LiCaF3 (space group Pnma) by DFT-PBE -> formation energy -3.50 eV atom⁻¹
Cs2CaYBr6 (space group P-6m2) by r²SCAN+rVV10 -> formation energy -2.08 eV atom⁻¹
CaMgTe2 (space group P4/nmm, no. 129) by r²SCAN+rVV10 -> formation energy -1.43 eV atom⁻¹
Hf2Ir5Pd (space group P4/mmm, no. 123) by DFT-r2SCAN -> formation energy -0.82 eV atom⁻¹
NaScW2O8 (space group C2/c, no. 15) by DFT-r2SCAN -> formation energy -2.68 eV atom⁻¹
CsLiIr2Se4 (space group P63/mmc, no. 194) by DFT-PBE -> formation energy -0.56 eV atom⁻¹
Y2Co2Ga (space group Immm) by DFT-r2SCAN -> formation energy -0.32 eV atom⁻¹
CuAlF5 (space group P2/m, no. 10) by DFT-r2SCAN -> formation energy -2.97 eV atom⁻¹
LaMnH3 (space group P4/mmm) by DFT-r2SCAN -> formation energy -0.31 eV atom⁻¹
K2NiF4-type SrLaCoO4 (space group I4mm, no. 107) by DFT-r2SCAN -> formation energy -2.71 eV atom⁻¹
Bi2O2(NO2)Cl (space group Cmm2, no. 35) by DFT-r2SCAN -> formation energy -0.91 eV atom⁻¹
Sm2Co9Ga8 (space group R-3m, no. 166) by DFT-r2SCAN -> formation energy -0.32 eV atom⁻¹
SrTc2N4 (space group Cmm2, no. 35) by DFT-r2SCAN -> formation energy -0.58 eV atom⁻¹
ThCoCu4 (space group Cmmm, no. 65) by DFT-r2SCAN -> formation energy -0.09 eV atom⁻¹
LaAuO3 (space group Ama2, no. 40) by DFT-r2SCAN -> formation energy -2.09 eV atom⁻¹
AcPaO4 (space group R-3m, no. 166) by DFT-r2SCAN -> formation energy -3.96 eV atom⁻¹
ZrIBr2 (space group Pmmn, no. 59) by r²SCAN+rVV10 -> formation energy -1.42 eV atom⁻¹
La5Al8 (space group Immm, no. 71) by DFT-r2SCAN -> formation energy -0.48 eV atom⁻¹
Fe9Co4Si3 (space group P-43m, no. 215) by DFT-r2SCAN -> formation energy -0.25 eV atom⁻¹
BiCdO2Br (space group P21/m, no. 11) by DFT-r2SCAN -> formation energy -1.28 eV atom⁻¹
Ce2Cr4Al3C3 (space group C2/m, no. 12) by DFT-r2SCAN -> formation energy -0.29 eV atom⁻¹
L21 Mn2VAl by DFT-PBE -> formation energy -0.29 eV atom⁻¹
Cs5CuAs2 (space group R-3m, no. 166) by r²SCAN+rVV10 -> formation energy -0.47 eV atom⁻¹
Na3CuF4 (space group C2, no. 5) by r²SCAN+rVV10 -> formation energy -2.52 eV atom⁻¹
Th3Ni3P4 (space group I-43d, no. 220) by DFT-r2SCAN -> formation energy -1.21 eV atom⁻¹
Ni4SnP3 (space group Pmn21, no. 31) by DFT-r2SCAN -> formation energy -0.40 eV atom⁻¹
Na6Pt3H10 (space group Fmmm, no. 69) by DFT-r2SCAN -> formation energy -0.42 eV atom⁻¹
orthorhombic cupric telluride by r²SCAN+rVV10 -> formation energy -0.07 eV atom⁻¹ [expt.: formation enthalpy -23.5 kJ/mol (give or take 0.016, at 298 K, from the electromotive force of cells)]
FeTcO3 (space group Cc, no. 9) by r²SCAN+U+rVV10 -> formation energy -1.61 eV atom⁻¹
Rb2Li3AlO4 (space group Ibam, no. 72) by DFT-r2SCAN -> formation energy -2.22 eV atom⁻¹
HgAu2SiTe4 (space group I-4, no. 82) by r²SCAN+rVV10 -> formation energy -0.05 eV atom⁻¹
CoThI6 (space group P-1, no. 2) by r²SCAN+U+rVV10 -> formation energy -0.92 eV atom⁻¹